Calculations on tetragonal Ti₃TaMoAl (I4/mmm, No. 139) with optB86b-vdW yield a calculated E_g of 0.0 eV.
With WC, we obtain for trigonal Zr₂TiVN₄ (P3m1, No. 156) a calculated E_g of 0.0 eV.
Calculations on rhombohedral NaLi₂BiBr₆ (R3̄, No. 148) (+1.5% biaxial strain in the (0001) plane) with HSE yield a calculated E_g of 4.2 eV.
Calculations on tetragonal Pb₂GeTe₂F₂ (P4̄m2, No. 115) (on the lattice of Ba2GeTe2F2) with HSE yield a calculated E_g of 0.7 eV.
With r²SCAN, we obtain for cubic TiV₄W (F4̄3m, No. 216) (-2% biaxial strain in the (001) plane) a calculated E_g of 0.0 eV.
With vdW-DF3-opt2, we obtain for hexagonal CdAgZn (P6̄m2, No. 187) a calculated E_g of 0.0 eV.
Calculations on tetragonal LaCuGa₆ (P4/mmm, No. 123) (on the lattice of LaAgGa6) with HSE03 yield a calculated E_g of 0.0 eV.
In experiments on NaYS2 (R-3m), the band gap is 4.01 eV (doped, band edge in photoluminescence excitation). With r²SCAN, we obtain for rhombohedral sodium yttrium sulfide (R3̄m, No. 166) a calculated E_g of 2.7 eV.
With GGA-PBEsol, we obtain for orthorhombic KNa₂P (Pmmn, No. 59) a calculated E_g of 0.3 eV.
With HSE, we obtain for tetragonal Ti₅S₄ (I4/m, No. 87) a calculated E_g of 0.0 eV.
Calculations on rhombohedral HgPb₄S₅ (R3̄m, No. 166) with PBE0 yield a calculated E_g of 1.6 eV.
With HISS, we obtain for tetragonal WRu₃Al₂ (P4/mmm, No. 123) (+2% biaxial strain in the (100) plane, other dimensions held) a calculated E_g of 0.0 eV.
Calculations on orthorhombic Hf₂N₂Se (Immm, No. 71) with LC-ωPBE yield a calculated E_g of 8.1 eV.
Calculations on monoclinic SrYScTe₄ (P2/m, No. 10) (+1.6% biaxial strain in the (001) plane) with AM05 yield a calculated E_g of 0.6 eV.
As measured, PdSe2 (distorted pyrite-type orthorhombic, Pbca) has a band gap of 0.4 eV. With HSE12, we obtain for 1T-palladium diselenide (P3̄m1, No. 164) a calculated E_g of 0.0 eV.
With HSE, we obtain for monoclinic Sb₂STeSe (P2/m, No. 10) a calculated E_g of 0.2 eV.
Calculations on Mg4SSe2Te (R3m) with PBEsol+D3(BJ) yield a calculated E_g of 1.5 eV.
As measured, AgAlO2 (orthorhombic β, Pna21) has a band gap of 2.95 eV. Calculations on 2H delafossite silver aluminum oxide with B3PW91 yield a calculated E_g of 3.2 eV.
When unstrained BeSe (F-43m) is measured, the band gap is 4.0 eV. Calculations on wurtzite BeSe (P63mc) (+3% biaxial strain in the (11-20) plane) with GGA-PBEsol yield a calculated E_g of 2.9 eV.
Calculations on tetragonal magnesium boron nitride (P4/mmm, No. 123) (+1.6% biaxial strain in the (001) plane, other dimensions held) with MN12-SX yield a calculated E_g of 1.2 eV.
When ScN (Fm-3m) is measured, the band gap is 0.9 eV. With HSE, we obtain for hexagonal scandium mononitride (P6̄m2, No. 187) a calculated E_g of 1.0 eV.
With HSE, we obtain for orthorhombic InAl₂NAs₂ (Imm2, No. 44) (-2.25% biaxial strain in the (100) plane) a calculated E_g of 1.1 eV.
With TASK, we obtain for orthorhombic LuGeNO₂ (Imma, No. 74) (on the lattice of LaGeNO2) a calculated E_g of 1.8 eV.
With evGW@r2SCAN, we obtain for monoclinic InAl₃P₂Sb₂ (Cm, No. 8) a calculated E_g of 1.7 eV.
Experimentally, Nb3Te (Pm-3n) has a band gap of 0 eV (A15, a metal, no gap). With HSE12s+SOC, we obtain for A15 Nb₃Te a calculated E_g of 0.0 eV.
With r2SCANh, we obtain for CdPbSSe (R3m) a calculated E_g of 1.7 eV.
Calculations on Ba2SrAs2 (P-3m1) (-0.75% biaxial strain in the (0001) plane) with r²SCAN yield a calculated E_g of 0.8 eV.
With HSE, we obtain for BaNi2Ti2O7 (I4/mmm) (remark: not the ground state) a calculated E_g of 2.3 eV.
Calculations on BSi2P (I-42d) (on the lattice of BSi2As) with r²SCAN yield a calculated E_g of 0.7 eV.
Calculations on MgMoN2 (P63/mmc) with HSE12 yield a calculated E_g of 1.4 eV.
With HSE, we obtain for AuIn2Sn2Sb (R-3m) a calculated E_g of 0.0 eV.
With MS1, we obtain for Ga5P3AsSb (R3m) (remark: doubtful: the gap is so narrow that the bands may be crossed or inverted) a calculated E_g of 0.1 eV.